BaTa2Se6 [C2/m, no. 12] was studied in r2SCAN meta-GGA, where its harmonic mean of the directional hole effective masses equals 0.408 mₑ.
Within B1WC, neutral antisite lithium on the antimony sublattice (Li_Sb) in NaLi2Sb [Fm-3m, no. 225] (32-atom cell) (remark: doubtful) is found to have a total magnetic moment per cell of 0.250 μB and a largest local spin magnetic moment μ_spin of 0.007 μB.
A neutral vacancy on the selenium sublattice (V_Se) (5-fold site) in CaY2Se4 [P2/m, no. 10] (28-atom cell) was studied in SOGGA11-X, where its calculated highest occupied to lowest unoccupied eigenvalue gap equals 2.129 eV, its total magnetic moment per cell equals 0.000 μB and its largest local spin magnetic moment μ_spin equals 0.000 μB.
Within r2SCAN meta-GGA, the (111) facet of cubic K2IrBr6 (5.9 Å film) is found to have a surface energy per unit area of 0.09 J/m^2.
Within PBEsol+D3(BJ), Cl substituting for Se in Ga2Se2Te [I41md] (1 in 12) (remark: doubtful: it includes the strain energy of another functional's geometry) is found to have a substitution energy E_sub of 0.52 eV.
Within r2SCAN meta-GGA, the (001) surface of Sr8Ag [I4/mmm] (4.4 Å film) is found to have a mean nearest-neighbor separation of 3.654 Å, a film thickness (nucleus to nucleus) of 2.719 Å and a smallest interatomic separation of 3.255 Å.
Within DFT-LDA, a neutral O vacancy (next to 1 Bi and 3 Pb) in PbBiO2F [P21/m] (30-atom cell, from the pure elements) (remark: doubtful: it includes the strain energy of another functional's geometry) is found to have a formation enthalpy of 3.85 eV.
The (100) facet of MgPbS2 [C2/m, no. 12] (5.6 Å film) was studied in r2SCAN meta-GGA, where its electron affinity equals 2.74 eV.
A (110) film of LiCl (about 12 Å thick, with Ag for the outermost Li) was studied in DFT-LDA, where its electron affinity equals 4.41 eV.
A substitutional antimony impurity at the tellurium site (Sb_Te) in PbCd3Se3Te [Pmm2, no. 25] (1 in 4) was studied in GGA-PBEsol, where its substitution energy E_sub equals 1.55 eV.
Within r2SCAN meta-GGA, a substitutional sulfur impurity at the phosphorus site (S_P) (site 4 of 6) in GaAl2P3 [Pm, no. 6] (1 in 12) is found to have a cell length a of 6.693 Å, a lattice parameter b of 3.881 Å, a lattice parameter c of 9.436 Å, a ⟨d⟩ from the doped site to its 4 NNs of 2.454 Å and a per-atom volume change ΔV/V0 of -0.196 %.
Within TASK, the (101) facet of BaBe2N2 [I4/mcm, no. 140] (4.7 Å film) is found to have an ionization potential of 2.42 eV.
The (11-20) facet of CuInS2 [R3m, no. 160] (7.8 Å film) was studied in HSE06 hybrid DFT, where its calculated minimum direct band gap equals 1.316 eV. Experimentally, bulk CuInS2 (chalcopyrite, I-42d) has a band gap of 1.55 eV (single crystal, optical absorption).
The (100) facet of HfCoGe [Pnma, no. 62] (9.6 Å film) was studied in HSE06 hybrid DFT, where its E_vac − EF equals 4.78 eV.
The (110) surface of Zr2Co2Sn [Cmmm] (11.2 Å film) was studied in v2-sregTM, where its E_vac − EF equals 3.70 eV.
Hf2SnS2Se4 [P3m1, no. 156] was studied in r2SCAN+D3(BJ), where its calculated widest band gap in the vicinity of the Fermi level equals 0.687 eV and its calculated highest occupied to lowest unoccupied eigenvalue gap equals 0.687 eV.